Simulation summary

Measurements on KLuS2 (R-3m) find a highest zone-centre phonon of 287 cm⁻¹ (single crystal, 300 K, Raman). KLuS2 in R-3m was studied in r2SCAN (remark: without LO-TO splitting), where its highest zone-center phonon equals 286 cm-1.

A 2D form of Se1 Sn1 was studied in PET-OMat-S (machine-learned potential) (remark: without LO-TO splitting), where its highest zone-center phonon equals 194 cm-1.

Experimentally, C (Fd-3m) has a highest zone-centre phonon of 1332 cm⁻¹ (diamond, single crystal, T2g, Raman). Within vdW-DF-cx, C in Fd-3m, #227 (remark: without LO-TO splitting) is found to have a highest zone-center phonon of 1298 cm-1.

Within optB88-vdW, Hf1 S1 Se1 in P3m1, #156 (remark: without LO-TO splitting) is found to have a highest zone-center phonon of 297 cm-1.

Within PBE, zinc-blende FeN in F-43m (remark: without LO-TO splitting) is found to have a highest zone-center phonon of 624 cm-1.

Within LDA, La1 Y1 in P-6m2, #187 (remark: without LO-TO splitting) is found to have a highest zone-center phonon of 103 cm-1.

Within MACE-MPA-0 (machine-learned potential), Al1 Li2 Ti1 in Fm-3m, #225 (remark: without LO-TO splitting) is found to have a highest zone-center phonon of 435 cm-1.

Within r2SCAN, SnSi3Ge4 in P-43m (+2% biaxial strain in the (001) plane) (remark: without LO-TO splitting) is found to have a highest zone-center phonon of 387 cm-1.

ordered Cd0.5Zn0.5S0.5Se0.5 in P3m1, #156 ((0001) biaxial strain, ε = -1%) was studied in PBE (remark: without LO-TO splitting), where its highest zone-center phonon equals 284 cm-1.

Ge2Si in I-4m2 (-1% biaxial strain in the (110) plane) was studied in rev-vdW-DF2 (remark: without LO-TO splitting), where its highest zone-center phonon equals 394 cm-1.

Within PBEsol, Fe1 Pd1 in P63/mmc, #194 (remark: without LO-TO splitting) is found to have a highest zone-center phonon of 245 cm-1.

Within PET-OMat-S (machine-learned potential), Cd1 Cu1 O4 Zn2 in Amm2, #38 (remark: without LO-TO splitting) is found to have a highest zone-center phonon of 545 cm-1.

Within MACE-MPA-0 (machine-learned potential), ordered Mg0.5Hg0.5Se in R3m, #160 (remark: without LO-TO splitting) is found to have a highest zone-center phonon of 262 cm-1.

Within PBEsol, Cd1 Mg4 O6 Zn1 in P2/m, #10 (remark: without LO-TO splitting) is found to have a highest zone-center phonon of 608 cm-1.

ordered In0.5Al0.5N in P3m1, #156 was studied in SevenNet-0 (machine-learned potential) (remark: without LO-TO splitting), where its highest zone-center phonon equals 666 cm-1.

Within PBEsol, HgCuO in Cmme (remark: without LO-TO splitting) is found to have a highest zone-center phonon of 649 cm-1.

S8 Sn3 Zr1 in R-3m, #166 ((0001) biaxial strain, ε = +0.75%) was studied in PET-OMat-S+D3(BJ) (machine-learned potential) (remark: without LO-TO splitting), where its highest zone-center phonon equals 320 cm-1.

N1 Zr1 in P63/mmc, #194 ((0001) biaxial strain, ε = +0.8%) was studied in PET-OMAD-S (machine-learned potential) (remark: without LO-TO splitting), where its highest zone-center phonon equals 631 cm-1.

B1 Hf2 O1 in R-3m, #166 was studied in MACE-MPA-0 (machine-learned potential) (remark: without LO-TO splitting), where its highest zone-center phonon equals 506 cm-1.

Au7 Li1 O4 in C2/m, #12 was studied in PBEsol (remark: without LO-TO splitting), where its highest zone-center phonon equals 733 cm-1.

Within GFN1-xTB (tight binding), In4SbAs3 in P-43m (+3% biaxial strain in the (001) plane) (remark: without LO-TO splitting) is found to have a highest zone-center phonon of 217 cm-1.

Experimentally, unstrained CuGaSe2 (chalcopyrite, I-42d) has a highest zone-centre phonon of 273 cm⁻¹ (single crystal, E mode, Raman). Within PBEsol, chalcopyrite CuGaSe2 in I-42d, #122 (-1% [110] uniaxial strain) (remark: without LO-TO splitting) is found to have a highest zone-center phonon of 246 cm-1.

ordered Ga0.75Al0.25 in I4/mmm, #139 (at a pressure of 16 GPa) was studied in PBE (remark: without LO-TO splitting), where its highest zone-center phonon equals 280 cm-1.

Within PBE, ScInO3 in R3c (remark: without LO-TO splitting) is found to have a highest zone-center phonon of 606 cm-1.